chalcopyrite zinc germanium diarsenide (I-42d) by HSE -> theoretical bandgap 1.04 eV; vs experiment: band gap = 1.15 eV (chalcopyrite, at Γ)
WS2, sheet, two layers, turned 180°, S over S by rev-vdW-DF2 -> IP 5.75 eV
AlAs (aluminium arsenide) (P63mc) by GGA-PBE -> average volume per atom 18.6 Å3/atom; vs experiment: AlAs (F-43m): volume = 22.67 Å³/atom (diffraction)
Mg3CdSe2S2 (Cm), (1+1) SL by TPSS -> average electron effective mass 0.22 m₀
ordered Si0.5Ge0.5O2 (F-43m), (1+1) SL by DFT-LDA -> mass density 2.458 g/cc, average nearest-neighbour interatomic distance 1.617 Å, unit-cell parameter a 7.635 Å, average distance between Si and its 4 nearest neighbours 1.599 Å, average distance between Ge and its 4 nearest neighbours 1.707 Å
TiS2 (titanium disulphide), 2D form, two stacked monolayers, same orientation, sulfur above deeper-lying sulfur by PBE+D3(BJ) -> unit-cell parameter a 3.364 Å, average nearest-neighbour interatomic distance 2.413 Å, distance between the outermost atomic planes 8.455 Å, center-to-center interlayer distance 5.583 Å
TiMn2Co4Sb (P4/nmm), (2+2) SL by GGA-PBEsol -> density of states within about 0.4 eV of the Fermi energy 0.502 states/eV per atom, spin polarization near the Fermi level 33.93 %, largest atomic spin magnetic moment 3.363 Bohr magnetons
fcc nickel by WC -> magnetization M 0.62 μ_B/atom; vs experiment: saturation moment per atom = 0.6 μB (fcc)
GaAlV2Sc2As2 (Pm), (1+1) SL by GGA-PBEsol -> average volume per atom 16.2 Å3/atom
SiGe (I-4m2), 3 + 3 superlattice by GGA-PBEsol -> average volume per atom 21.5 Å3/atom
AuLiMg2 (P-3m1), (3+3) SL by GGA-PBEsol -> theoretical bandgap 0.00 eV
A15 GaNb3 (Pm-3n) by GGA-PBE -> unit-cell parameter a 5.178 Å, mass density 8.336 g/cc, average nearest-neighbour interatomic distance 2.665 Å, average distance between Ga and its 12 nearest neighbours 2.895 Å; vs experiment: a = 5.171 Å (Cr3Si type, annealed)
VNbTa2C4 (P-6m2), (1+1) SL by GGA-PBE -> average volume per atom 11.1 Å3/atom
GaTe (gallium monotelluride), 2D form, double layer, interlayer rotation 180°, Te at the Ga top site by PBE+D3(BJ) -> unit-cell parameter a 4.076 Å, average nearest-neighbour interatomic distance 2.562 Å, distance between the outermost atomic planes 13.38 Å, center-to-center interlayer distance 8.365 Å
Cr2Se2Te, 2D form, double layer, interlayer rotation 180°, Te at the Se top site by DFT-LDA -> largest atomic spin magnetic moment 3.137 Bohr magnetons, interlayer binding energy of the bilayer 0.193 J/m^2
Ga3Al3P2As4 (P-4m2), (1+1) SL by PBE+D3 -> hole eff. mass (directional harmonic avg.) 0.182 m₀
NbTaLiNaO6 (R3), (1+1) SL by r²SCAN -> ΔE_f -2.87 eV atom⁻¹
Au2CuIn (Pmmm) by GGA-PBE -> average volume per atom 17.5 Å3/atom
GaInSeTe, 2D form, 2L, parallel, top-layer Se over bottom-layer Ga by PBE+D4 (remark: doubtful) -> electron affinity 3.76 eV
PtSSe, sheet, two layers, turned 180°, S over Pt by RPBE (remark: doubtful) -> electron affinity 3.99 eV
BiSbSTe2, 2D form, double layer, interlayer rotation 180°, Te–Te eclipsed across the interface by HSE (remark: doubtful) -> IP 6.34 eV
MoSe2 (molybdenum(IV) selenide), 2D form, two stacked monolayers, same orientation, selenium over hollow sites by HSE06@PBE (remark: doubtful) -> IP 5.14 eV
SnCu3 (P63/mmc) by WC -> average volume per atom 13.9 Å3/atom; vs experiment: SnCu3 (Cmcm): volume = 14.28 Å³/atom (293 K, diffraction)
Ti2ZrHfSi2Ge2 (Pm), (1+1) SL by revTPSS -> theoretical bandgap 0.00 eV